Computed values

## Ag2Al [P4/nmm]
r2SCAN results
lattice constant a: 2.857 Å
lattice constant c: 12.33 Å
density: 8.006 g/cm³
mean distance to the nearest neighbour: 2.831 Å
shortest distance between two atoms: 2.818 Å
experimental value: Ag2Al (Mg type (hP2), P63/mmc): density 8.12 g/cm³

## Cd8SSe7 [P3m1], Zn_Cd defect (site 7 of 8), 1 in 24
r2SCAN results
lattice constant a: 4.303 Å
lattice constant c: 28.07 Å
mean distance from the doped site to its 4 nearest neighbours: 2.452 Å
change in volume per atom: -0.978 %

## CdMgHgZnS4 [C2]
r2SCAN results
lattice constant a: 8.071 Å
lattice constant b: 11.43 Å
lattice constant c: 5.708 Å
density: 4.734 g/cm³
mean distance to the nearest neighbour: 2.412 Å
mean distance from Hg to its 4 nearest neighbours: 2.563 Å

## 1T-niobium diselenide
r2SCAN+rVV10 results
lattice constant a: 3.489 Å
lattice constant c: 6.281 Å
experimental value: a = 3.53, c = 6.29 Å (1T)

## Cd2HgO3 [R-3m]
HSE06 results
lattice constant a: 3.437 Å
lattice constant c: 26.73 Å
density: 8.627 g/cm³
mean distance to the nearest neighbour: 2.146 Å
shortest distance between two atoms: 1.962 Å

## CuGa5Te8 [C2]
r2SCAN results
lattice constant a: 8.463 Å
lattice constant b: 11.90 Å
lattice constant c: 8.463 Å

## IGZO (InGaZnO4) [Cmcm], H_O defect (3-fold site), 4.17% H
r2SCAN results
lattice constant a: 5.799 Å
lattice constant b: 9.054 Å
lattice constant c: 6.410 Å
mean distance from the doped site to its 3 nearest neighbours: 2.050 Å
change in volume per atom: 0.935 %

## Nb2Fe3Co [R-3m], Mn_Co defect, 1 in 4
r2SCAN results
lattice constant a: 4.877 Å
lattice constant c: 11.91 Å
mean distance from the doped site to its 6 nearest neighbours: 2.456 Å
change in volume per atom: 0.059 %

## Pt2CuGa [I4/mmm]
r2SCAN results
lattice constant a: 3.998 Å
lattice constant c: 6.971 Å

## L10 AuCu [P4/mmm]
r2SCAN results
lattice constant a: 2.872 Å
lattice constant c: 3.529 Å
experimental value: a = 2.8, c = 3.67 Å (diffraction)

## Mg4Au3Ge [P4/mmm]
r2SCAN results
lattice constant a: 3.297 Å
lattice constant c: 13.06 Å

## CuB2SnO6 [P-1], F_O defect (site 1 of 3), 1 in 18
r2SCAN results
lattice constant a: 4.848 Å
lattice constant b: 4.718 Å
lattice constant c: 5.978 Å
mean distance from the doped site to its nearest neighbour: 1.415 Å
change in volume per atom: 2.586 %

## wurtzite gallium nitride, Au_Ga defect, 12.5% Au
r2SCAN results
lattice constant a: 3.209 Å
lattice constant c: 5.309 Å
mean distance from the doped site to its 4 nearest neighbours: 2.159 Å
change in volume per atom: 3.755 %

## Ag4Al3 [R-3m]
r2SCAN results
lattice constant a: 2.906 Å
lattice constant c: 47.86 Å
density: 7.293 g/cm³
mean distance to the nearest neighbour: 2.800 Å
shortest distance between two atoms: 2.753 Å

## PtSi2 [Fm-3m]
r2SCAN results
lattice constant a: 5.764 Å
density: 8.713 g/cm³
mean distance to the nearest neighbour: 2.496 Å
mean distance from Pt to its 8 nearest neighbours: 2.496 Å

## SrIr2Ge2 [I4/mmm], Pt_Ir defect, 1 in 10
r2SCAN results
lattice constant a: 4.191 Å
lattice constant c: 10.87 Å
mean distance from the doped site to its 4 nearest neighbours: 2.512 Å
change in volume per atom: 0.242 %

## sodium manganese silicate (Na2MnSiO4) [Pc]
r2SCAN results
lattice constant a: 5.319 Å
lattice constant b: 5.624 Å
lattice constant c: 8.742 Å

## trigonal BaSi2 [P-3m1]
r2SCAN results
lattice constant a: 4.054 Å
lattice constant c: 5.378 Å
density: 4.198 g/cm³
mean distance to the nearest neighbour: 2.731 Å
shortest distance between two atoms: 2.440 Å
experimental value: a = 4.061, c = 5.293 Å (polycrystal, powder XRD), density 4.26 g/cm³ (high-pressure form, EuGe2 type)

## Pt2Al [Fm-3m], Cu_Pt defect, 1 in 16
r2SCAN results
lattice constant a: 5.767 Å
mean distance from the doped site to its 4 nearest neighbours: 2.519 Å
change in volume per atom: -0.508 %

## CuZr2Sb3 [P-4m2], Sn_Sb defect (8-fold site), 1 in 12
PBEsol results
lattice constant a: 3.878 Å
lattice constant c: 8.570 Å
mean distance from the doped site to its 8 nearest neighbours: 2.865 Å
change in volume per atom: 0.205 %

## InGaP2 [P-4m2], Sn_Ga defect (site 3 of 3), 1 in 8
r2SCAN results
lattice constant a: 4.052 Å
lattice constant c: 22.79 Å
mean distance from the doped site to its 4 nearest neighbours: 2.557 Å
change in volume per atom: 2.101 %

## ScI3, Y substituting for Sc in a sheet, 1 in 8
HSE06 results
lattice constant a: 7.354 Å
height between the outermost atoms: 3.467 Å
mean distance from the doped site to its 6 nearest neighbours: 3.018 Å
change in area per atom: 1.284 %

## Cu2Ga2Se3Te [C2]
r2SCAN results
lattice constant a: 12.64 Å
lattice constant b: 5.711 Å
lattice constant c: 5.727 Å

## Cu2ZnSnSe4 [I-42m], Ga substituting for Cu, 1 in 10
r2SCAN results
lattice constant a: 5.749 Å
lattice constant c: 11.42 Å
mean distance from the doped site to its 4 nearest neighbours: 2.447 Å
change in volume per atom: 2.016 %